Simulation summary

## Na4TeO5 (space group P-1, #2)
r2SCAN results
atomic volume: 12.0 Å³ per atom
lab value: volume = 11.88 Å³/atom (diffraction)

## NaBr(100) (Fm-3m)/Cs2O(0001) (R-3m)
r2SCAN+rVV10 results
work of separation: 0.162 J/m²
shortest interfacial contact distance: 3.77 Å
interface dipole potential: 0.226 eV

## Bi2SiO5(100) (Cmc2_1) on top of Na2Te(110) (Fm-3m)
r2SCAN+rVV10 with HSE06 band edges results
Ev(Bi2SiO5) - Ev(Na2Te): -1.38 eV
Ec(Bi2SiO5) - Ec(Na2Te): -0.358 eV

## FePt/amorphous HfO2
r2SCAN with HSE06 band edges results
remark: a learned potential made the glass; doubtful
EF − Ev at the interface: 3.13 eV

## junction between Ga0.4375In0.5625As and Al0.625Ga0.375As0.5625Sb0.4375 grown on In0.375Al0.625As(001)
HSE06 with spin–orbit coupling results
Ec(Al0.625Ga0.375As0.5625Sb0.4375) - Ec(In0.5625Ga0.4375As): 0.967 eV
Ev(In0.5625Ga0.4375As) - Ev(Al0.625Ga0.375As0.5625Sb0.4375): -0.0697 eV
calculated bandgap of Ga0.4375In0.5625As: 0.625 eV
calculated bandgap of Al0.625Ga0.375As0.5625Sb0.4375: 1.52 eV

## junction between Cd0.4375Zn0.5625Se and Zn0.875Hg0.125Se grown on Zn0.75Cd0.25Se(001)
HSE06 with spin–orbit coupling results
Ec(Hg0.125Zn0.875Se) - Ec(Zn0.5625Cd0.4375Se): 0.0948 eV
Ev(Zn0.5625Cd0.4375Se) - Ev(Hg0.125Zn0.875Se): -0.0840 eV
calculated bandgap of Cd0.4375Zn0.5625Se: 1.79 eV
calculated bandgap of Zn0.875Hg0.125Se: 1.80 eV

## bilayer with Sb2Te2Se on top of MoSi2N4
r2SCAN+rVV10 with HSE06 band edges results
remark: this method failed a lab check: barrier for holes
Ev(MoSi2N4) - Ev(Sb2Te2Se): -0.816 eV

## CdZnOS (space group Pca21)
HSE06 results
calculated energy gap: 2.11 eV

## junction between InP0.25As0.75 and Al0.625In0.375As grown on InP(001)
HSE06 with spin–orbit coupling results
Ec(In0.375Al0.625As) - Ec(InAs0.75P0.25): 0.752 eV
Ev(InAs0.75P0.25) - Ev(In0.375Al0.625As): 0.288 eV
calculated bandgap of InP0.25As0.75: 0.570 eV
calculated bandgap of Al0.625In0.375As: 1.61 eV

## MgF2(110) (P4_2/mnm) on top of BaZnOS(110) (Cmcm)
r2SCAN+rVV10 with HSE06 band edges results
Ev(MgF2) - Ev(BaZnOS): -4.90 eV
Ec(MgF2) - Ec(BaZnOS): 1.35 eV

## MgCl2(0001) (P-3m1)/InPS4(100) (I-4)
r2SCAN+rVV10 results
work of separation: 0.110 J/m²
shortest interfacial contact distance: 3.45 Å
interface dipole potential: 0.0246 eV

## LaCuO3(11-20) (R-3c)/Zr5Si3(10-10) (P6_3/mcm), coincidence cell 2
r2SCAN+rVV10 results
work of separation: 6.34 J/m²
shortest interfacial contact distance: 2.05 Å
contact potential across the interface: 2.21 eV